{"formula": "SrPtO3", "sg": "Pnma, #62", "xc": "DFT-HSE06", "calculated smallest direct gap [eV]": 1.75}
{"formula": "BaRu(SO4)2", "sg": "C2/m, #12", "xc": "DFT-HSE06", "calculated smallest direct gap [eV]": 3.55, "calculated Eg (with SOC) [eV]": 3.54, "crystallographic density Dx [g/cm^3]": 4.20, "formation energy with respect to competing phases [meV atom⁻¹]": 46}
{"formula": "tantala (Ta2O5)", "sg": "C2221, #20", "xc": "DFT-HSE06", "calculated smallest direct gap [eV]": 4.61, "lab value": "Ta2O5 (Amm2): band gap = 4.0 eV (powder, diffuse reflectance)"}
{"formula": "Li2ZnGe5", "sg": "I-42d, #122", "xc": "DFT-HSE06", "calculated smallest direct gap [eV]": 1.24, "calculated Eg (with SOC) [eV]": 0.52}
{"formula": "Rb2CaZn2Si2H10", "sg": "P-1, #2", "xc": "DFT-HSE06", "calculated smallest direct gap [eV]": 3.73}
{"formula": "TmLuCl6", "sg": "C2/c, #15", "xc": "DFT-HSE06", "remark": "4f levels left out", "calculated smallest direct gap [eV]": 6.42}
{"formula": "Sr3La(CN2)2F5", "sg": "Cm, #8", "xc": "DFT-HSE06", "calculated smallest direct gap [eV]": 5.63, "crystallographic density Dx [g/cm^3]": 4.41, "formation energy with respect to competing phases [meV atom⁻¹]": 17}
{"formula": "Ni2SnI6", "sg": "R3m, #160", "xc": "DFT-HSE06", "calculated smallest direct gap [eV]": 1.65}
{"formula": "K2Y4Sn2S11", "sg": "P4/ncc, #130", "xc": "DFT-HSE06", "calculated smallest direct gap [eV]": 2.38, "calculated Eg (with SOC) [eV]": 2.37}
{"formula": "Li6InN3", "sg": "C2/m, #12", "xc": "DFT-HSE06", "calculated smallest direct gap [eV]": 2.61}
{"formula": "YMnZr5Mo11O48", "sg": "Cm", "xc": "DFT-HSE06", "calculated smallest direct gap [eV]": 2.57, "calculated Eg (with SOC) [eV]": 2.55}
{"formula": "Cd2Cr3IrSe8", "sg": "P4332, #212", "xc": "DFT-HSE06", "calculated smallest direct gap [eV]": 1.41}